Calculated properties

formula; space group; case; functional; volume [Å³ per atom]; measured
FeMnGe2; P4/mmm; -0.75% biaxial strain parallel to (100); DFT-PBEsol; 12; -
In4CdP4S; R3m; +2% biaxial strain parallel to (0001); DFT-r2SCAN; 26; -
MoTa6; I4/mmm; 1.5 GPa; PET-OMAD-S (machine-learned potential); 17; -
PtPdSi2; P4mm; uniaxial strain ∥ [100]: -0.5%; DFT-r2SCAN; 14; -
Ti4WNbSi2C8; Pm; -; DFT-r2SCAN; 12; -
GaVF3; Pm-3m; -; DFT-PBEsol; 13; -
tungsten dioxide (WO2); I4_1/amd; -; DFT-PBEsol; 11; WO2 (P21/c): volume 11.09 Å³/atom (diffraction)
TaK2I6; Fm-3m; -; DFT (LDA); 36; -